[PET-MAD-S 1.6 (machine-learned potential)] cubic Rb4AuCl3 (rubidium gold chloride) in Pm-3m, cubic: Hill shear modulus = 8.73 GPa, polycrystalline Young's modulus (Hill) = 21.86 GPa, c11 = 37.63 GPa, c12 = 3.25 GPa, c44 = 5.34 GPa, VRH Poisson's ratio = 0.252
[PET-MAD-S 1.6 (machine-learned potential)] MgTiPd2 in Immm: volume per atom = 15.7 Å³ per atom
[HSE] RbCdIrI2Br2Cl2 in P1: calculated bandgap energy = 3.08 eV
[EAM (force field)] tetragonal intermetallic Ti3Co2Cu in P4/mmm, tetragonal, -1.5% biaxial strain in the (001) plane: ΔE vs. the undeformed cell = 0.100 meV atom⁻¹, half-trace of the in-plane stress tensor (compression negative) = -0.108 GPa
[PET-OMat-S (machine-learned potential)] Ba3CaSe4 in P4/mmm: volume per atom = 35.0 Å³ per atom
[GGA-PBEsol] cubic intermetallic LiMgZrAu in F-43m, cubic: hole effective mass m_h* harmonically averaged over directions = 0.260 mₑ, Hill shear modulus = 58.69 GPa, polycrystalline Young's modulus (Hill) = 145.8 GPa, c11 = 142.3 GPa, c12 = 70.02 GPa
[LDA] chalcopyrite CuGaS2, -1% uniaxial strain along [110]: volume per atom = 17.7 Å³ per atom [experimental value: unstrained CuGaS2 (I-42d): volume = 18.72 Å³/atom (diffraction)]
[r²SCAN+rVV10] tetragonal Ti2NiSi2 (titanium nickel silicide) in P4/mbm, tetragonal: density of states within about 0.2 eV of the Fermi energy = 0.525 states/eV per atom
[evGW0@PBEsol] tetragonal Cs2AlH5 (cesium aluminum hydride) in P4/mmm, tetragonal: calculated bandgap energy = 4.44 eV
[HSE] hexagonal intermetallic AlNi2Cu3 in P6/mmm, hexagonal (remark: without LO-TO splitting): highest Γ-point phonon frequency = 396 1/cm
[MACE-MPA-0+D3(BJ) (machine-learned potential)] orthorhombic YSeI in Pmmn, orthorhombic, -1% biaxial strain in the (001) plane (remark: without LO-TO splitting): highest Γ-point phonon frequency = 208 1/cm
[HSE] Ga2Al2P3Sb in R3m: heat of formation = -0.46 eV atom⁻¹
[B1WC] Na2MgZnSb2 in P-4m2: calculated bandgap energy = 1.08 eV
[GGA-PBEsol] stannite Cu2CdGeS4: hole effective mass m_h* harmonically averaged over directions = 0.225 mₑ, Hill shear modulus = 29.19 GPa, polycrystalline Young's modulus (Hill) = 78.09 GPa, c11 = 106.0 GPa, c12 = 71.85 GPa
[r²SCAN] tetragonal AuCu2SbS4 in I-42m, tetragonal, +2% uniaxial strain along [001], other dimensions held: density of states within about 0.2 eV of the Fermi energy = 0.113 states/eV per atom, ΔE vs. the undeformed cell = 2.391 meV atom⁻¹, tension-positive uniaxial stress = 1.798 GPa
[GGA-PBEsol] Ru2CoNi2 in C2/m: mean Ni–neighbor distance (12 nearest neighbors) = 2.552 Å